HSE predicts that FeB-type HfSi has a volume of 17.0 Å³ per atom. When it is measured, the volume is 16.97 Å³/atom (diffraction).

HSE predicts that Zr3As4 (space group I-43d) has a volume of 19.2 Å³ per atom.

HISS gives rhombohedral Zn₂Cd₂MgO₅ (space group R3m) (under biaxial strain of -2% in the (101̄0) plane) a volume of 13.1 Å³ per atom.

r²SCAN gives triclinic W₂Hg₃ZnO₈ (space group P1) a volume of 15.9 Å³ per atom.

GGA-PBEsol predicts that BaV2P2 (space group I4/mmm) has a volume of 19.0 Å³ per atom.

MACE-MPA-0 (machine-learned potential) gives W2InGaO8 (space group Imm2) (at 1.5 GPa) a volume of 11.9 Å³ per atom.

r²SCAN predicts that orthorhombic Rh₂Pt (space group Cmcm) has a volume of 14.3 Å³ per atom.

HSE12s gives LuNi4Sn (space group F-43m) a volume of 13.9 Å³ per atom. When it is measured, the volume is 14.18 Å³/atom (diffraction).

r²SCAN gives CsRbIn2Br6 (space group Cm) a volume of 43.2 Å³ per atom.

GGA-PBEsol predicts that cubic ordered Sc₀.₂₅In₀.₇₅N (space group P4̄3m) has a volume of 15.1 Å³ per atom.

r2SCAN+rVV10 predicts that orthorhombic NiCoB₂ (space group Amm2) has a volume of 7.7 Å³ per atom.

DFT-LDA predicts that orthorhombic CdNi (space group Pnma) has a volume of 13.8 Å³ per atom. Experiment gives CdNi (Fd-3m) a volume of 15.39 Å³/atom (diffraction).